[HSE06] pseudobrookite-type magnesium dititanate: theoretical electronic band gap = 4.51 eV [experiment: band gap = 3.4 eV (pseudobrookite)]
[B1WC] cubic BaMgLaTaO6 (space group F-43m): theoretical electronic band gap = 5.00 eV
[GW (G₀W₀@PBE)] trigonal Cs2PtF6 (caesium hexafluoroplatinate(IV)) (space group P-3m1), [1-100], [11-20] shear strain component = +2.25%: theoretical electronic band gap = 6.43 eV
[r2SCAN] hexagonal Na3Ba3As2Bi (space group P-62m), 4.5 GPa: theoretical electronic band gap = 1.06 eV
[B3PW91] zinc-blende magnesium telluride, 4.5 GPa: theoretical electronic band gap = 3.85 eV [experiment: MgTe (F-43m) at ambient pressure: band gap = 3.6 eV]
[HSE06] BaPb4Te5 (space group Immm): theoretical electronic band gap = 1.65 eV
[HSEsol] Xe (space group P63/mmc), at 3 GPa: theoretical electronic band gap = 7.39 eV [experiment: Xe (solid) at ambient pressure: band gap = 9.3 eV (at normal density)]
[M06-HF] cubic ordered Sc0.25Al0.75N (space group P-43m): theoretical electronic band gap = 9.95 eV